Formula	Space group	System	observed	Theory	Remark	Result
LiNbS$_{3}$(11$\bar{2}$0)	R$\bar{3}$	12.3 Å slab	-	LDA	-	calculated E$_{g}$ 0.97 eV
GeSi2	C2/m	(110) surface, 11.1 Å film, hydrogen-capped	-	PBEsol	-	calculated E$_{g}$ 1.11 eV
silica	P2$_{1}$	neutral oxygen-site vacancy (site 4 of 4), 36-atom simulation cell	-	PBEsol	-	mean outward relaxation of the nearest neighbours around the defect -0.304 Å; largest host-atom relaxation distance 0.709 Å
Zn$_{3}$S$_{2}$Se(1 0 0)	Imm2	9.6 Å slab	-	Stillinger-Weber (force field)	-	γ$_{surf}$ 1.08 J/m^2
cubic indium phosphide(1 1 0)	F$\bar{4}$3m	12.5 Å slab	ionisation energy = 5.85 eV ((110) face, photoemission)	HSE06@PBE	-	ionization energy 5.58 eV
r-BN	R3m	sheet, 4 layers	-	rev-vdW-DF2	-	mean nearest-neighbour distance 1.451 Å; thickness d from the bottommost to the topmost atom 9.805 Å; mean interlayer d-spacing 3.268 Å
Sb$_{2}$S$_{2}$Te	Cm	-	-	LDA	-	hole effective mass (harmonic mean over directions) 0.159 m₀
zinc-blende gallium phosphide	-	neutral gallium-site vacancy, 32-atom simulation cell	-	PBEsol	doubtful: the moment doesn't fit the electron count, so bands are partly filled on this k-mesh	net μ$_{spin}$ per cell 1.889 μB; maximum site-projected spin moment 0.150 μB
ordered In₀.₅Al₀.₅GaO₃	Cm	neutral Ga-site vacancy (site 2 of 2), 30-atom cell, from the pure elements	-	PBE	doubtful: it includes the strain energy of another functional's geometry	defect formation enthalpy ΔH$_{f}$ 8.55 eV
TiPt$_{2}$Se$_{6}$	P$\bar{3}$m1	neutral selenium-site vacancy (site 1 of 3), 36-atom simulation cell	-	PBE+D3(BJ)	-	mean outward relaxation of the nearest neighbours around the defect 0.004 Å; largest host-atom relaxation distance 0.045 Å
Na2Cu2TeO6	C2/m	-	a = 5.706, b = 8.675, c = 5.938 Å (single crystal, single-crystal X-ray diffraction, on the paper's own axes)	PBEsol	-	a-axis lattice constant 5.800 Å; b lattice parameter 8.648 Å; unit cell dimension c 5.986 Å
rutile (titanium dioxide)	-	(1 1 0)-oriented surface, 12.9 Å slab	-	LDA	-	mean nearest-neighbour distance 1.856 Å; slab thickness d between the centres of the outermost atoms 12.39 Å; smallest interatomic separation 1.785 Å
wurtzite AlN	P63mc	(10-10) surface, 5.4 Å film	AlN (P63mc): ionisation energy = 9.5 eV (air-exposed epitaxial film, unchanged after sputter and anneal, synchrotron ARUPS)	PBEsol	-	ionization energy 5.73 eV
MgHf$_{2}$O$_{5}$	Cmcm	-	-	PBE	-	bulk modulus B 151 GPa
Ag6In8BiSb	Cm	-	-	PET-MAD-S 1.6 (machine-learned potential)	-	average volume per atom 23.7 Å^3/atom
hcp copper	-	zinc substitutional, 6.25% Zn doping, -1.2% biaxial strain in the (0001) plane	-	PBEsol	-	density of states within about 0.4 eV of the Fermi energy 0.311 states/eV per atom